{"formula": "monoclinic SnSi5", "sg": "C2/m, No. 12", "xc": "DFT-LDA", "lattice parameter a [Å]": 13.11, "b lattice parameter [Å]": 3.947, "length of lattice vector c [Å]": 11.19, "density ρ [g/cm³]": 3.288, "nearest-neighbor distance averaged over all atoms [Å]": 2.370, "angle β between the conventional lattice vectors a and c [deg]": 115.3}
{"formula": "beta-In2Se3", "sg": "R-3m, No. 166", "case": "-1.5% (0001) biaxial strain", "xc": "PBE+D3(BJ)", "lattice parameter a [Å]": 3.911, "length of lattice vector c [Å]": 27.63, "density ρ [g/cm³]": 6.350, "nearest-neighbor distance averaged over all atoms [Å]": 2.701, "shortest Se–neighbor distance in the first coordination shell [Å]": 2.645, "longest Se bond length in the first coordination shell [Å]": 2.924, "experiment": "unstrained In2Se3 (orthorhombic): density 5.67 g/cm³; unstrained In2Se3 (tetradymite type, R-3m): a = 4.033 Å (high-temperature phase)"}
{"formula": "orthorhombic B3N2P", "sg": "Imm2, No. 44", "case": "+1.6% axial strain in the [100] direction", "xc": "DFT (r2SCAN)", "lattice parameter a [Å]": 2.832, "b lattice parameter [Å]": 8.419, "length of lattice vector c [Å]": 3.936, "density ρ [g/cm³]": 3.235, "nearest-neighbor distance averaged over all atoms [Å]": 1.641, "shortest N–neighbor distance in the first coordination shell [Å]": 1.590}
{"formula": "tetragonal RuIrO4", "sg": "P-421m, No. 113", "case": "-3% (110) biaxial strain", "xc": "DFT (r2SCAN)", "lattice parameter a [Å]": 4.464, "length of lattice vector c [Å]": 6.107, "density ρ [g/cm³]": 9.761, "nearest-neighbor distance averaged over all atoms [Å]": 1.921, "shortest O–neighbor distance in the first coordination shell [Å]": 1.878, "longest O bond length in the first coordination shell [Å]": 1.994}
{"formula": "Er9V4B", "sg": "Cmcm", "xc": "DFT (PBE)", "lattice parameter a [Å]": 9.007, "b lattice parameter [Å]": 15.66, "length of lattice vector c [Å]": 9.373}
{"formula": "orthorhombic BaSrRu2O6", "sg": "Amm2, No. 38", "case": "+0.5% axial strain in the [100] direction", "xc": "DFT (PBE)", "lattice parameter a [Å]": 7.569, "b lattice parameter [Å]": 3.277, "length of lattice vector c [Å]": 10.44, "density ρ [g/cm³]": 6.707, "nearest-neighbor distance averaged over all atoms [Å]": 2.133, "shortest O–neighbor distance in the first coordination shell [Å]": 1.960}
{"formula": "hexagonal InC6", "sg": "P6/mmm, No. 191", "xc": "DFT (PBE)", "lattice parameter a [Å]": 4.267, "length of lattice vector c [Å]": 7.130, "density ρ [g/cm³]": 2.761, "nearest-neighbor distance averaged over all atoms [Å]": 1.767}
{"formula": "trigonal ScCu2GaO4", "sg": "P-3m1, No. 164", "case": "-0.8% axial strain in the [0001] direction", "xc": "DFT (PBEsol)", "lattice parameter a [Å]": 3.102, "length of lattice vector c [Å]": 11.30, "density ρ [g/cm³]": 5.394, "nearest-neighbor distance averaged over all atoms [Å]": 1.876, "shortest Ga–neighbor distance in the first coordination shell [Å]": 2.031, "longest Ga bond length in the first coordination shell [Å]": 2.031}
{"formula": "orthorhombic MoSb2", "sg": "Pnnm, No. 58", "case": "-0.8% (001) biaxial strain", "xc": "DFT (PBEsol)", "lattice parameter a [Å]": 6.241, "b lattice parameter [Å]": 6.812, "length of lattice vector c [Å]": 3.190, "density ρ [g/cm³]": 8.312, "nearest-neighbor distance averaged over all atoms [Å]": 2.682, "shortest Sb–neighbor distance in the first coordination shell [Å]": 2.682}
{"formula": "SnSi7C8", "sg": "P3m1", "xc": "DFT-LDA", "lattice parameter a [Å]": 3.125, "length of lattice vector c [Å]": 20.53, "density ρ [g/cm³]": 3.934, "nearest-neighbor distance averaged over all atoms [Å]": 1.887}
{"formula": "orthorhombic Ba2YGaTe5", "sg": "Cmc21, No. 36", "case": "-3.6% axial strain in the [001] direction", "xc": "DFT-LDA", "lattice parameter a [Å]": 4.461, "b lattice parameter [Å]": 20.16, "length of lattice vector c [Å]": 13.24, "density ρ [g/cm³]": 5.974, "nearest-neighbor distance averaged over all atoms [Å]": 2.902, "shortest Ga–neighbor distance in the first coordination shell [Å]": 2.573, "experiment": "Ba2YGaTe5 (Cmc21): a = 4.441, b = 20.035, c = 14.053 Å (153 K, diffraction, on the paper's own axes)"}
{"formula": "rhombohedral RuNiSi4", "sg": "R-3m, No. 166", "xc": "DFT (PBEsol)", "lattice parameter a [Å]": 3.866, "length of lattice vector c [Å]": 19.42, "density ρ [g/cm³]": 5.391, "nearest-neighbor distance averaged over all atoms [Å]": 2.355, "shortest Ru–neighbor distance in the first coordination shell [Å]": 2.410, "longest Ru bond length in the first coordination shell [Å]": 2.448}
{"formula": "AuIn", "sg": "Cmmm", "case": "at 3 GPa", "xc": "DFT (PBE)", "lattice parameter a [Å]": 5.289, "b lattice parameter [Å]": 5.289, "length of lattice vector c [Å]": 2.932, "density ρ [g/cm³]": 12.62, "nearest-neighbor distance averaged over all atoms [Å]": 2.932, "shortest Au–neighbor distance in the first coordination shell [Å]": 2.932}
{"formula": "orthorhombic InGaP2", "sg": "Pmn21, No. 31", "case": "-1% axial strain in the [100] direction", "xc": "DFT (PBEsol)", "lattice parameter a [Å]": 3.949, "b lattice parameter [Å]": 8.021, "length of lattice vector c [Å]": 5.676, "density ρ [g/cm³]": 4.553, "nearest-neighbor distance averaged over all atoms [Å]": 2.394, "shortest In–neighbor distance in the first coordination shell [Å]": 2.511}
{"formula": "SnGe2N4", "sg": "Pm", "case": "-0.75% uniaxial strain along [100]", "xc": "DFT (PBE)", "lattice parameter a [Å]": 8.208, "b lattice parameter [Å]": 3.227, "length of lattice vector c [Å]": 8.335, "density ρ [g/cm³]": 5.446, "nearest-neighbor distance averaged over all atoms [Å]": 1.893, "shortest Sn–neighbor distance in the first coordination shell [Å]": 1.989}
{"formula": "gamma-P3N5", "case": "+2.4% (001) biaxial strain", "xc": "DFT (PBEsol)", "lattice parameter a [Å]": 2.681, "b lattice parameter [Å]": 13.22, "length of lattice vector c [Å]": 4.376, "density ρ [g/cm³]": 3.488, "nearest-neighbor distance averaged over all atoms [Å]": 1.671, "shortest N–neighbor distance in the first coordination shell [Å]": 1.591, "experiment": "P3N5 (Imm2): a = 2.613, b = 12.872, c = 4.4 Å (diffraction, on the paper's own axes); unstrained P3N5 (γ, Imm2): density 3.65 g/cm³"}